Simulation summary

tetragonal AlW [I4₁/amd] by hybrid DFT (HSE06) -> average DOS within approximately ±0.4 eV of the Fermi level 0.211 states/eV per atom
trigonal In₄B₂As₃Sb₃ [P3m1], with the lattice vectors of Ga₄B₂As₃Sb₃ by TM -> average DOS within approximately ±0.4 eV of the Fermi level 0.250 states/eV per atom
SiGe5P6 [Cm] by HSE06+D3(BJ) -> average DOS within approximately ±0.4 eV of the Fermi level 0.027 states/eV per atom, highest phonon frequency at q = 0 for the cell used in the calculation 500.6 cm-1, E_mix (ref. SiP and GeP, both R3̄m) 1.801 meV atom⁻¹
CrSe [P63/mmc] by PBEsol+SOC -> average DOS within approximately ±0.4 eV of the Fermi level 0.699 states/eV per atom, highest spin moment of any atom 3.111 Bohr magnetons, largest orbital moment magnitude on any atom 0.007 Bohr magnetons; vs expt.: ordered moment 2.9 μB (powder, for Cr, in the basal plane, neutron diffraction)